Comparing methods with experiment: transverse speed of sound

### SrY2O4 (Pnma)
| source | value | notes |
|---|---|---|
| DFT (r2SCAN) | 3.58 km/s | calculated |
| r2SCAN, from the elastic constants | 3.58 km/s | calculated |
| expt. | 3.479 km/s | polycrystal, 99% dense, ultrasonic pulse-echo |

### LTO La2CuO4
| source | value | notes |
|---|---|---|
| DFT (r2SCAN) | 3.03 km/s | calculated |
| expt. | 3.25 km/s | orthorhombic, single crystal, average derived from single-crystal elastic constants, resonant ultrasound |
| expt. | 2.84 km/s | ceramic |

### cubic perovskite KMgF3 (Pm-3m)
| source | value | notes |
|---|---|---|
| DFT-PBE | 3.788 km/s | calculated |
| SevenNet-0 (machine-learned potential) | 3.796 km/s | calculated |
| expt. | 3.87 km/s | perovskite structure, polycrystal |
| expt. | 3.934 km/s | perovskite, single crystal, 293 K, Hill average of single-crystal constants, ultrasonic pulse |
| expt. | 3.938 km/s | cubic perovskite, 298 K, Hill average of single-crystal elastic constants, ultrasonic pulse |

### Be3Al2Si6O18 (P6/mcc)
| source | value | notes |
|---|---|---|
| DFT (r2SCAN) | 5.48 km/s | calculated |
| expt. | 5.377 km/s | beryl, single crystal, 298 K, sample of density 2.724 g/cm3, Hill average from single-crystal elastic constants, ultrasonic pulse |
| expt. | 5.417 km/s | beryl, single crystal, 298 K, sample of density 2.698 g/cm3, Hill average from single-crystal elastic constants, ultrasonic pulse |

### rutile-type NiF2
| source | value | notes |
|---|---|---|
| DFT (r2SCAN) | 2.967 km/s | calculated |
| DFT (LDA) | 2.81 km/s | calculated |
| DFT-PBEsol | 2.901 km/s | calculated |
| expt. | 3.088 km/s | rutile, 300 K, isotropic Hill average from single-crystal elastic constants, ultrasonic pulse |

### C40 VSi2 (P6422)
| source | value | notes |
|---|---|---|
| DFT-PBEsol | 5.753 km/s | calculated |
| DFT (LDA) | 5.75 km/s | calculated |
| DFT (r2SCAN) | 5.854 km/s | calculated |
| expt. | 5.535 km/s | ultrasonic |

### 2H-MoS2 (P63/mmc)
| source | value | notes |
|---|---|---|
| r2SCAN+rVV10 | 2.61 km/s | calculated |
| expt. | 1.85 km/s | molybdenite |

### orthorhombic MgSiN2
| source | value | notes |
|---|---|---|
| DFT (r2SCAN) | 6.01 km/s | calculated |
| r2SCAN, from the elastic constants | 6.01 km/s | calculated |
| expt. | 5.99 km/s | polycrystal |